DFT results

Q: What does DFT (PBEsol) give for Y4Te3SeS3 (C2)?
A: The enthalpy of formation is -1.71 eV atom⁻¹.

Q: What does DFT (PBEsol) give for orthorhombic BTO (+1.5% shear strain between [010] and [001]) (remark: without LO-TO splitting)?
A: The highest optical phonon frequency at Γ is 521 cm-1.
Experiment gives unstrained BaTiO3 (Amm2) a highest zone-centre phonon of 532 cm⁻¹ (Raman scattering).

Q: What does TASK give for Tl3VSe4 (I-43m) (+4.5% biaxial strain in the (111) plane)?
A: The calculated bandgap energy is 1.91 eV.

Q: What does hybrid DFT (HSE06) give for MgTiCuZn (F-43m) (at 15 GPa)?
A: The calculated bandgap energy is 0.00 eV.

Task: estimate the r²SCAN+rVV10 result for SrGe2Br3Cl3 (Cm) (remark: doubtful).
Answer: me* 0.73 m_0

Q: What does DFT (r2SCAN) give for Nb4MoC2N3 (P-6m2)?
A: The basal-plane ρe-ph at 300 K is 22.17 μΩ-cm, the e-ph resistivity at 300 K (I ∥ c) is 68.64 μΩ-cm, the electron-phonon coupling constant λ is 0.289 and the mean free path le of conduction electrons at 300 K is 6.865 nm.

Task: estimate the hybrid DFT (HSE06) result for Ti4GaSn (P-6m2).
Answer: DOS within ~0.2 eV of EF 0.555 states/eV per atom, GH 72.14 GPa, aggregate Young's modulus Y (VRH) 182.9 GPa, second-order elastic constant C11 236.8 GPa, second-order elastic constant C12 120.7 GPa and second-order elastic constant C13 50.49 GPa

Q: What does DFT (PBEsol) give for Ba3HfZr2O9 (P-3m1)?
A: The V/N is 14.5 Å^3/atom.